Computed values

* CdZnSc4O8 [F-43m, No. 216]: DFT (PBEsol) density 4.682 g/cm³, mean distance to the nearest neighbour 2.073 Å, lattice constant a 8.832 Å, mean distance from the Sc site to its 6 nearest neighbours 2.105 Å
* WMo2S6 [P3m1, No. 156], [11-20] axis strained by +2%, remaining dimensions unchanged: PBE+D3(BJ) (remark: doubtful) mean electron effective mass 0.67 electron masses
* Ti2Ag [I4/mmm]: AM05 formation energy -0.07 eV per atom [expt.: formation enthalpy = -0.02384 eV/atom (powder, direct synthesis calorimetry)]
* PbSn4S5 [I4/mmm, No. 139], +2% strain applied along the [110] axis: MACE-MPA-0 (machine-learned potential) energy relative to the unstrained cell 3.233 meV/atom, uniaxial stress, positive in tension 1.979 GPa
* In4Te2SeS [P3m1, No. 156], P3m1 ordering, 25% unlike pairs: HSE06@PBE calculated band gap 0.32 eV
* LiTe2O6 [Fd-3m]: DFT (PBEsol) volume 15.3 Å³ per atom
* beta-Ge3N4, biaxially strained by +1.2% in the (0001) plane: HSE06@PBE calculated smallest direct gap 3.140 eV
* BiSbTe3 [P3m1, No. 156], at 2 gigapascals: MACE-MPA-0+D3(BJ) (machine-learned potential) volume 31.3 Å³ per atom